Formula	Symmetry	Case	Functional	Remark	Result	expt.
RuNiCl6	C2, monoclinic	-	LDA	-	net spin moment 0.00 μB per atom	-
HgPdRbCsI6	P4/nmm, tetragonal	-	MACE-MPA-0 (machine-learned potential)	-	enthalpy of formation -0.91 eV atom⁻¹	-
ordered Si0.5Ge0.25Sn0.25	P3m1, trigonal	+2.4% biaxial strain in the (10-10) plane	PET-MAD-S 1.6 (machine-learned potential)	-	V/N 25.1 A^3/atom	-
CsCl-type ZnMn	-	-	r2SCAN	-	net spin moment 0.00 μB per atom	-
SnSi4Ge5	Imm2	-	GFN1-xTB (tight binding)	doubtful: the gap is so narrow that the bands may be inverted	hole eff. mass (directional harmonic avg.) 0.310 m₀	-
ordered TiS1.5Se0.5	-	isolated sheet	HSE06	-	computed band-gap energy 1.22 eV	-
CdZnSeTe	Pmm2	-	PBE+D3	doubtful: it includes the strain energy of another functional's geometry	enthalpy of formation -0.51 eV atom⁻¹	-
ordered Hf0.5Zr0.5O2	Cmmm, orthorhombic	-	r2SCAN	-	computed minimum direct band gap 4.116 eV	-
VInO3	R32, rhombohedral	-	PBE	-	net spin moment 0.40 μB per atom	-
magnesium sulfide	P63mc, hexagonal	-	LAK	-	V/N 22.7 A^3/atom	MgS (Fm-3m): volume = 17.61 Å³/atom (diffraction)
SnO	F-43m	-	rev-vdW-DF2	-	V/N 20.2 A^3/atom	SnO (P4/nmm): volume = 17.46 Å³/atom (diffraction)
CuAu2TeS3I	Cm	-	rSCAN	doubtful: it includes the strain energy of another functional's geometry	enthalpy of formation -0.03 eV atom⁻¹	-
PbSn4Si3	Pmm2, orthorhombic	-	r2SCAN	-	enthalpy of formation 0.20 eV atom⁻¹	-
wurtzite aluminum nitride	P63mc, hexagonal	-	PET-MAD-S 1.6 (machine-learned potential)	-	elastic tensor component C44 118.0 GPa; ν_VRH 0.231; theoretical Vickers hardness (Hv, empirical model) 19.14 GPa; polycrystalline longitudinal elastic wave velocity vl 10.52 km s⁻¹; shear sound speed (polycrystalline) 6.226 km s⁻¹; Debye temperature from elastic constants 940.4 K	C44 = 125 GPa (wurtzite, 298 K), Poisson's ratio = 0.24 (ceramic, 298 K, hot-pressed), Vickers hardness = 1200 kgf/mm² (hexagonal), longitudinal speed of sound = 11 km/s, transverse speed of sound = 6360 m/s, Debye temperature = 1150 K (wurtzite)
AlP2N3	P3m1, trigonal	-	PBE+D3(BJ)	-	density 3.363 g/cc; average distance from each atom to its closest neighbor 1.809 Å; cell length a 2.795 Å; cell parameter along the c axis 19.11 Å; average nearest-neighbor distance at the 3-coordinate P site 1.786 Å	-
Ir2Cr2KO8	C2/m, monoclinic	-	PBE+U	-	largest atomic spin magnetic moment 2.910 μB	-
Ni3PdGe2Si2	Pm, monoclinic	-	PBE	-	cell length a 5.397 Å; b lattice parameter 3.445 Å; cell parameter along the c axis 5.908 Å; density 7.316 g/cc; average distance from each atom to its closest neighbor 2.349 Å; conventional unit-cell parameter β 90.50 °	-
In6SbAs5	P3m1, trigonal	-3% uniaxial strain along [0001]	PBE+D3(BJ)	-	computed band-gap energy 0.00 eV	-
tetragonal germanium dioxide	-	-	PBE	-	V/N 9.6 A^3/atom	volume = 9.21 Å³/atom (diffraction)
Cd2SrAs2	P-3m1, trigonal	+1% uniaxial strain along [1-100]	optB88-vdW	doubtful: the differences between the cells may be largely numerical noise or rounding	lowest optical phonon frequency at Γ (imaginary shown as negative) 58.23 cm⁻¹	-
WZ indium phosphide	-	-	LDA	-	B0 70 GPa	InP (F-43m): bulk modulus = 71.1 GPa
W2TiMoSe8	Pmm2	+2% biaxial strain in the (010) plane	PBE	-	density of states within about 0.4 eV of the Fermi energy 0.301 states/eV per atom	-
gadolinium dodecaboride	Fm-3m, cubic	+2% uniaxial strain along [110], other dimensions held	PBEsol	-	density of states within about 0.4 eV of the Fermi energy 0.089 states/eV per atom; spin polarisation near the Fermi level -18.24 %; largest atomic spin magnetic moment 6.720 μB; E_strain 4.880 meV/atom; axial stress under uniaxial loading (tensile positive) 9.766 GPa	-
SnCdPb4Te6	P-3m1, trigonal	-	PBE	-	V/N 33.8 A^3/atom	-